| crystal | space group | case | functional | remark | result | lab value |
|---|---|---|---|---|---|---|
| Zn2As2O7 | C2/m | on the lattice of Cd2As2O7 | PBE0@PBE | - | computed band gap 3.8 eV | - |
| LaBiFe₂O₆ | R32, No. 155 | AFM stacking of FM (0001) layers | PBE | doubtful: it includes the strain energy of another functional's geometry | energy relative to the ferromagnetic start -238.4 meV per Fe atom | - |
| AuZn3 | Pm-3m | - | MACE-MPA-0 (machine-learned potential) | - | longitudinal speed of sound in a polycrystal 3.340 km/s; transverse speed of sound in a polycrystal 1.358 km/s; elastic Debye temperature 184.1 K | - |
| LiScSe₂ | Imma, No. 74 | - | PBEsol | - | hole mass (harmonic mean over directions) 0.352 m_e | - |
| omega-tantalum metal | - | - | PBEsol | - | lowest optical phonon at the zone centre (negative if imaginary) -114.2 cm⁻¹ | - |
| NbOBrI | - | sheet, +3% biaxial strain in its plane | PBE | - | electron affinity 4.2 eV | - |
| Mg₂ZnO₃ | C2/m, No. 12 | (001)-plane biaxial strain: +0.75% | rigid-ion Morse (force field) | - | energy relative to the unstrained cell 1.142 meV/atom; mean in-plane stress, positive in tension 2.585 GPa | - |
| L12 Fe₃Pt | Pm3̄m, No. 221 | - | r2SCAN | - | magnetic moment 2.4 μB per atom | saturation moment per atom = 2.15 μB |
| YSc₂In₃N₆ | C2, No. 5 | - | rSCAN | doubtful: it includes the strain energy of another functional's geometry | formation energy -1.0 eV per atom | - |
| Pb₂NbZrO₆ | P4/mmm, No. 123 | - | PBE | - | lowest optical phonon at the zone centre (negative if imaginary) -75.80 cm⁻¹ | - |
| ScGe2SbTe5 | P3m1 | - | vdW-DF | - | computed smallest direct gap 0.548 eV | - |
| GaAlO₃ | R3, No. 146 | - | PBEsol+D3(BJ) | doubtful: it includes the strain energy of another functional's geometry | formation energy -2.5 eV per atom | - |
| ordered In₀.₅Ga₀.₅ | Pm3̄m, No. 221 | - | PBE | - | formation energy 0.0 eV per atom | - |
| CdHgZnTe₃ | Cm, No. 8 | - | PBEsol | doubtful: the gap is so narrow that the bands may be inverted | hole mass (harmonic mean over directions) 0.062 m_e | - |
| 2H-tungsten diselenide | P6₃/mmc, No. 194 | uniaxial strain ∥ [0001]: -3.6%, transverse dimensions constant | PBE+D3(BJ) | - | lowest optical phonon at the zone centre (negative if imaginary) 34.35 cm⁻¹; mean electronic relative permittivity 14.02 | - |
| zinc-blende Si₀.₅Ge₀.₅ | - | (001)-plane biaxial strain: +0.5% | PBE0 | - | computed band gap 1.7 eV | Si0.5Ge0.5 (alloy, amorphous): optical gap = 1.45 eV (film, hydrogenated a-Si,Ge:H, about 50 at.% Ge, glow discharge, Tauc plot) |